{"compound": "wurtzite HgS", "method": "PET-MAD-S 1.6 (machine-learned potential)", "remark": "without LO-TO splitting", "highest phonon wavenumber at q = 0 (without LO–TO splitting) [cm^-1]": 279, "measured": "HgS (P3121): highest zone-centre phonon = 342 cm⁻¹ (Raman and infrared spectroscopy)"}
{"compound": "AlSc2Y2N5", "space_group": "#166", "method": "MACE-MPA-0+D3(BJ) (machine-learned potential)", "remark": "without LO-TO splitting", "highest phonon wavenumber at q = 0 (without LO–TO splitting) [cm^-1]": 644}